At the DFT-r2SCAN level, MnLi₂OS (I4/mmm, no. 139) shows a volume of 12.2 Å³ per atom.

According to DFT-r2SCAN, GaRuU (P6̄2m, no. 189) (without spin polarization) has a volume of 17.9 Å³ per atom.

According to DFT-r2SCAN, CuFeO₅P (Pnma, no. 62) has a volume of 10.8 Å³ per atom. In experiments on CuFeO5P (Pnma), the volume is 10.77 Å³/atom (diffraction).

According to r2SCAN+U+rVV10, RhLiO₂ (Cmc2₁, no. 36) (without spin polarization) has a volume of 9.5 Å³ per atom.

According to DFT-PBE, SnTaS2 (P63/mmc) has a volume of 21.4 Å³ per atom. In experiments on it, the volume is 20.49 Å³/atom (diffraction).

At the r2SCAN+rVV10 level, GaK₃F₆ (Fm3̄m, no. 225) shows a volume of 16.1 Å³ per atom. In the lab, GaK3F6 (Fm-3m) shows a volume of 16.26 Å³/atom (diffraction).

According to DFT-r2SCAN, GeSiC2 (I-42d) has a volume of 11.1 Å³ per atom.

At the DFT-r2SCAN level, Eu₃SrO₄ (Pm3̄m, no. 221) shows a volume of 16.4 Å³ per atom.